| Formula | Symmetry | System | Theory | Remark | Result | measured |
|---|---|---|---|---|---|---|
| Sn2Zn3Au2 | P63/mmc, #194 | substitutional Ga on the Sn site, 1 in 12 | SevenNet-0 (machine-learned potential) | - | substitutional energy -0.15 eV | - |
| CuPd4Sr2Si3 | P-4m2, #115 | substitutional Sb on the Si site (4-fold site), 1 in 12 | HSE06 hybrid DFT | - | DOS near E_F (about ±0.4 eV) 0.407 states/eV per atom | - |
| Hg4SSeTe2 | I-42m | neutral Te vacancy, 32-atom cell, from the pure elements | DFT-LDA | doubtful: it includes the strain energy of another functional's geometry | formation enthalpy 3.10 eV | - |
| β-BiCsS2 | - | (001) surface, 3.6 Å film | HSE12s | - | computed E_gap 2.86 eV | bulk BiCsS2 (β, CsSbS2 type, P21/c): band gap 1.43 eV |
| GeTiTe3 | R-3 | sheet, 1 layer | rVV10 | - | work function 4.65 eV | - |
| monoclinic zinc molybdate | - | - | HSE06 hybrid DFT | - | computed widest band gap in the vicinity of the Fermi level 3.562 eV; computed E_gap (HOMO-LUMO) 3.562 eV | optical gap 3.17 eV (at an unstated temperature, by optical absorption, on a powder of microcrystals) |
| Lu2MgGe2 | P4/mbm, #127 | (100) surface, 14.1 Å film | r2SCAN+SOC | - | work function 3.23 eV | - |
| Ga4CoCa | Pmma, #51 | (001) surface, 6.8 Å film | SG4 | - | work function 3.08 eV | - |
| AgCuLu2Ba2S6 | Amm2, #38 | - | HSE06 hybrid DFT | - | median photon energy of the optical transitions 6.516 eV | - |
| NpBr3 | P63/m | (0001) surface, 6.5 Å film | PBEsol+SOC | doubtful | work function 4.39 eV | - |
| Ba2Mg4In3Ga | C222 | Ag substituting for In (5-fold site), 1 in 9 | r2SCAN+D3(BJ)-ATM | - | DOS near E_F (about ±0.4 eV) 0.554 states/eV per atom | - |
| TlFrCl3 | - | slab cut parallel to the (110) plane, about 8 Å thick, with F for the outermost Cl | HSEsol | - | EA 3.63 eV | - |
| InAg2 | - | slab cut parallel to the (101) plane, about 8 Å thick ({610} on the underlying cubic axes), with Au for the outermost In | HSE06 hybrid DFT | - | computed E_gap 0.00 eV | - |
| GaIn6P7 | P1, #1 | - | r2SCAN meta-GGA | - | a 5.841 Å; unit-cell parameter b 7.149 Å; c lattice constant 9.236 Å | - |
| AuAg4 | - | (10-11) film, about 10 Å thick ({733} on the underlying cubic axes), with Li for the outermost Ag | HSE06 hybrid DFT | - | work function 3.70 eV | - |
| RhNaRb2Cl6 | P-3m1, #164 | - | r2SCAN meta-GGA | - | volume per atom 28.0 Å³/atom | - |
| SrVSi2O7 | P21/m | Nb substituting for V, 1 in 4 | LDA+U | - | maximum atom-resolved spin moment 1.041 μB | - |
| WC-type ruthenium monoboride | - | - | HSE06 hybrid DFT | - | computed E_gap 0.00 eV | - |
| YHOSe | P21/m, #11 | (100) surface, 10.3 Å film | HISS | - | ionization potential (IP) 6.07 eV | - |
| TaNbAsP | Pc | neutral As vacancy (site 2 of 2), 32-atom cell | r2SCAN meta-GGA | - | computed E_gap (HOMO-LUMO) 0.000 eV | - |
| NbMoAg2Al4 | Pmm2 | neutral Al vacancy (site 4 of 4), 32-atom cell, from the pure elements | DFT (PBEsol) | - | formation enthalpy 2.97 eV | - |
| ZnMg2O3 | P4/nmm, #129 | - | rigid-ion Morse (force field) | - | volume per atom 9.4 Å³/atom | - |
| IrTi | Cmcm, #63 | (010) surface, 12.2 Å film | r2SCAN+SOC | - | work function 4.43 eV | - |
| L21 SnCo2Mn | - | substitutional Mg on the Co site, 1 in 16 | PBEsol+DMFT | - | maximum dynamically screened moment of a d shell in the paramagnetic state 3.569 μB; highest instantaneous on-site magnetic moment of the d electrons 3.715 μB | - |